| Crystal | Symmetry | Case | Functional | Remark | Result | measured |
|---|---|---|---|---|---|---|
| Ag2 Cu1 K3 P2 | C2/m, no. 12 | - | HSE06 | - | magnetic moment per atom 0.00 μB per atom | - |
| HfZr2Ir3Sb3 | P3m1 | start: r²SCAN | GW (G0W0 from r²SCAN) | - | computed band-gap energy 1.93 eV | - |
| olivine-type LiScSiO4 | - | - | HSE06 | - | magnetic moment per atom 0.00 μB per atom | - |
| Au1 Hg6 Tb1 | Fm-3m, no. 225 | - | r2SCAN | - | formation energy per atom -0.10 eV per atom | - |
| strontium indate | Fd-3m, no. 227 | - | PBE | - | volume 15.7 Å^3/atom | SrIn2O4 (Pnma): volume 13.10 Å³/atom (diffraction) |
| CaLa3Co4O12 | Im-3 | - | PBE+U | - | computed band-gap energy 0.00 eV | - |
| CuMnF4 | I41md | - | r²SCAN+U | - | D_calc 4.31 g/cc; decomposition energy ΔE_d (compound minus competing phases) 19 meV per atom | - |
| Na2Ta2CSb2 | I4/mmm | - | r2SCAN | - | volume 21.3 Å^3/atom | - |
| cesium hexafluoroantimonate | R-3, no. 148 | - | PBE0 | - | computed band-gap energy 8.95 eV | - |
| As1 Ni2 O6 | P312, no. 149 | - | r2SCAN | - | computed band-gap energy 0.00 eV | - |
| PrMgZn2 | Fm-3m | - | PBE | - | compression modulus 56 GPa | - |
| Cr1 O5 Ti2 | Cmmm, no. 65 | - | r²SCAN+U | - | maximum local moment m_max 2.83 μB; volume magnetization μ_0M 0.00 T; energy advantage of parallel spin alignment over the best alternative arrangement -249 meV per magnetic atom | - |
| Br2 Eu3 Ge1 S4 | P31m, no. 157 | - | r²SCAN+rVV10 | - | volume 28.8 Å^3/atom | - |
| gallium(II) sulfide | Pnnm, no. 58 | - | HSE06 | - | computed band-gap energy 2.65 eV | GaS (phase not stated): band gap 2.5 eV (indirect, bulk) |
| La2 O7 Re2 | Fd-3m, no. 227 | - | r2SCAN | - | magnetic moment per atom 0.00 μB per atom | - |
| Co1 Hg2 Pd3 Se6 | P-3m1, no. 164 | - | r2SCAN | - | magnetic moment per atom 0.00 μB per atom | - |
| WNi3C | Pm-3m | - | PBE | - | volume 11.1 Å^3/atom | - |
| Cs2 Fe1 H5 | Cm, no. 8 | - | HSE06 | - | computed E_g (direct) 2.34 eV | - |
| Ni1 Pt1 Y1 | P6_3/mmc, no. 194 | - | r2SCAN | - | compression modulus 124 GPa | - |
| Al1 Sn1 Ta6 | Pm-3, no. 200 | - | PBE | - | compression modulus 179 GPa | - |
| O6 Sc1 Y3 | R-3, no. 148 | - | r²SCAN+U | - | magnetic moment per atom 0.00 μB per atom | - |
| Li2MnNi4In3 | R3m | - | r2SCAN | - | volume 14.2 Å^3/atom | - |
| Cd6 Si2 Sm7 | Cmmm, no. 65 | - | r2SCAN | 4f moments left out; the magnetic order is undecided | maximum local moment m_max 0.19 μB; volume magnetization μ_0M 0.05 T; modulus of the electron spin polarization P(E_F) 6 %; energy advantage of parallel spin alignment over the best alternative arrangement 0.0 meV per magnetic atom | - |
| Bi1 Cs2 F6 Li1 | Fm-3m, no. 225 | - | r²SCAN+rVV10 | - | D_calc 5.76 g/cc; E_coh per atom 4.01 eV per atom | - |
| Cu1 I6 Zr1 | C2, no. 5 | - | r²SCAN+rVV10 | - | magnetic moment per atom 0.00 μB per atom | - |
| magnesium indium telluride | I-42m, no. 121 | - | r²SCAN+rVV10 | - | computed difference between the minimum direct gap and the fundamental band gap of the freestanding monolayer 0.03 eV; monolayer ionization potential 5.83 eV; vacuum level offset ΔE_vac between the two sides of an isolated layer 0.00 eV; computed band gap increase from bulk to freestanding monolayer 0.82 eV; isolated-layer net areal moment density m/A 0 μB per nm² | - |
| Co1 Cu1 O3 | R32, no. 155 | - | r²SCANh | - | computed E_g (direct) 1.65 eV; D_calc 6.39 g/cc | - |
| Co1 F6 Rh1 | R-3, no. 148 | without spin polarization | r2SCAN | - | compression modulus 77 GPa | - |
| Heusler Pd2ZrAl | - | - | r2SCAN | - | D_calc 8.30 g/cc; E_coh per atom 5.20 eV per atom; density of states at the Fermi energy 0.64 per eV per atom | - |
| Li9Ag3Bi4 | P-43m | - | r2SCAN | - | volume 19.4 Å^3/atom | - |
| Pb1 Pd6 Te2 | I4mm, no. 107 | - | r2SCAN | - | shear modulus 30 GPa; Young's modulus (Y) 82 GPa | - |
| Br6 Nb1 V1 | R-3, no. 148 | - | r²SCAN+U | - | formation energy per atom -1.03 eV per atom | - |